bct In (100) surface, 11.5 Å film by GGA-PBEsol → density of electronic states g(E) within roughly 0.2 eV on either side of the Fermi level 0.522 states/eV per atom
HfTa2Si6 (C222), (001) surface, 13.3 Å film by PET-OMAD-S (machine-learned potential) → γ_surf 2.28 J m⁻²
ordered Sb₂Se₀.₅S₂.₅ (Cm, #8) by PBE0@PBE → computed E_g 0.76 eV
rock-salt ZrN (Fm-3m), (001) surface, 9.1 Å film by LDA (remark: doubtful: it includes the strain energy of another functional's geometry) → γ_surf 1.88 J m⁻²
W₂Mo (Cmme, #67) by GGA-PBE → density of electronic states g(E) within roughly 0.2 eV on either side of the Fermi level 0.521 states/eV per atom
Ga13C2, (0001) film, about 12 Å thick by GGA-PBEsol → unit cell dimension a 7.604 Å, average distance from each atom to its closest neighbor 2.162 Å, thickness between the outermost atoms 10.54 Å
CuZr₂ (001) surface (I4/mmm, #139), 16.6 Å film by r²SCAN → average distance from each atom to its closest neighbor 2.833 Å, separation of the film's two opposite outermost atomic planes 14.45 Å, closest atom–atom distance 2.805 Å
monoclinic CoGe (100) surface (C2/m, #12), 11.6 Å film by BLYP → computed E_g 0.00 eV [expt.: bulk CoGe (P213): band gap = 0 eV (metallic, no gap)]
orthorhombic GeS, two-dimensional crystal, 1 layer by LDA (remark: doubtful) → cleavage energy E_cl 0.58 J m⁻²
Nb2VCN2 (I4/mmm), (001) surface, 20.0 Å film by GGA-PBE (remark: doubtful) → γ_surf 0.43 J m⁻²
SnNbVS₆ (Cm, #8) by rev-vdW-DF2 (remark: doubtful: it includes the strain energy of another functional's geometry) → E_f -0.85 eV/atom
Mg₂CdAs₂ (P-4m2, #115) by MACE-MPA-0 (machine-learned potential) → bulk modulus 53 GPa
L10 IrV (110) surface, 7.7 Å film by GGA-PBEsol → density of electronic states g(E) within roughly 0.2 eV on either side of the Fermi level 1.330 states/eV per atom
B₂PN (P-4m2, #115), neutral antisite P on the N sublattice, 32-atom cell by HSE06@PBE → computed largest gap near E_F 1.464 eV, computed E_gap (HOMO-LUMO) 1.464 eV
SnGeO4 (Cmmm) by SevenNet-0 (machine-learned potential) → mean atomic volume 11.1 Å3/atom
BaAuInAs₂ (P3m1, #156), neutral antisite Au on the As sublattice (3-fold site), 30-atom cell, from the pure elements by PBE+D3(BJ) (remark: doubtful: it includes the strain energy of another functional's geometry) → energy of formation 1.06 eV
TaWMo (Fmm2), (100) surface, 4.8 Å film by GGA-PBEsol → work function Φ 4.09 eV
Li3PSe4 (I-42m) by PBE+D3(BJ) → harmonic mean of the directional hole effective masses 0.882 m0
ordered Si₀.₅Ge₀.₅ (Cm, #8), neutral vacancy on the Ge sublattice (next to 1 Ge and 3 Si), 36-atom cell, Si-rich by GGA-PBE (remark: doubtful) → energy of formation 3.06 eV
LiMgN, film, in (101) orientation,, about 12 Å thick by GGA-PBE → VBM depth below vacuum 3.18 eV
Sc₂In₃AlN₆ (P3m1, #156) by GGA-PBEsol → unit cell dimension a 3.181 Å, c 15.55 Å
SrPb₂MgNb₂O₉ (P-3m1, #164) by GGA-PBE → frequency of the highest optical mode at Γ in the computed cell 800.0 1/cm
CaFCl (P3m1, #156), two-dimensional crystal, 1 layer by LDA (VWN) → electron band mass 0.84 m0
akimotoite (MgSiO3) (R-3), (0001) surface, 9.1 Å film by GGA-PBE → CBM depth below vacuum 1.11 eV